Task: estimate the r2SCAN meta-GGA result for monoclinic TiNbGeSi3 (C2).
Answer: computed band gap 0.0 eV

Task: estimate the HSE06 hybrid DFT result for orthorhombic TiSSe (Pnma).
Answer: computed band gap 0.6 eV

Q: What does r2SCAN+SOC give for rhombohedral Ga2InB2P5 (R3m) (at 1.5 GPa)?
A: The computed band gap is 0.4 eV.

Task: estimate the HSEsol result for trigonal Ga2SrH2 (P-3m1).
Answer: computed band gap 0.0 eV

Task: estimate the HSE06 hybrid DFT result for orthorhombic ZrHfB4 (Immm) (on the lattice of HfTaB4).
Answer: computed band gap 0.0 eV

Task: estimate the DFT (PBEsol) result for orthorhombic Ta2AlLuO8 (Cmmm) (on the lattice of ScAlTa2O8).
Answer: computed band gap 2.4 eV

Q: What does evGW@r2SCAN give for monoclinic SnCl2 (C2/m)?
A: The computed band gap is 3.6 eV.
In the lab, SnCl2 (Pnma) shows a band gap of 3.9 eV (300 K, diffuse reflectance).

Q: What does HSE06 hybrid DFT give for orthorhombic Hg4Se3Te (Amm2)?
A: The computed band gap is 0.0 eV.

Q: What does rMGGAC give for RbCsS (P4/nmm)?
A: The computed band gap is 3.0 eV.

Task: estimate the SOGGA result for hexagonal Sc5C3N (P6_3mc) (+4.5% shear strain between [0001] and [1-100]).
Answer: computed band gap 0.0 eV

Q: What does SCAN give for trigonal Cs3BrI2 (P-3m1)?
A: The computed band gap is 4.4 eV.

Q: What does optB88-vdW give for cubic AuSr2As (Fm-3m)?
A: The computed band gap is 0.5 eV.

Task: estimate the r2SCAN+D3(BJ) result for orthorhombic Sc4Se3SCl4 (Fmm2) (-2% biaxial strain in the (001) plane).
Answer: computed band gap 1.6 eV

Task: estimate the HSE06 hybrid DFT result for tetragonal PtCu (P4/nmm).
Answer: computed band gap 0.0 eV

Q: What does optB86b-vdW give for monoclinic Sb4S5 (P2_1) (at 1 GPa)?
A: The computed band gap is 1.2 eV.

Task: estimate the DFT-LDA result for monoclinic VHfGe4 (C2/m).
Answer: computed band gap 0.0 eV

Task: estimate the mBJ+SOC result for chalcopyrite BeCN2.
Answer: computed band gap 5.3 eV

Task: estimate the sX-LDA result for LiN3 (C2/m).
Answer: computed band gap 4.6 eV

Q: What does DD-RSH-CAM+SOC give for InAl3As4 (Amm2)?
A: The computed band gap is 1.8 eV.

Task: estimate the rev-vdW-DF2 result for orthorhombic SnTi2Hf (Pmmm).
Answer: computed band gap 0.0 eV

Q: What does M08-SO give for trigonal TlMgO6I (P312) (at 16 GPa)?
A: The computed band gap is 5.7 eV.

Task: estimate the HSE06+D3(BJ) result for trigonal PtSnS2Se2 (P-3m1) (-2% biaxial strain in the (0001) plane).
Answer: computed band gap 0.9 eV

Task: estimate the HSE06 hybrid DFT result for zinc-blende BP (F-43m).
Answer: computed band gap 2.0 eV
Experiment gives it a band gap of 2.0 eV (300 K).

Task: estimate the DD-RSH-CAM result for orthorhombic CdMg4SSe4 (Imm2).
Answer: computed band gap 4.0 eV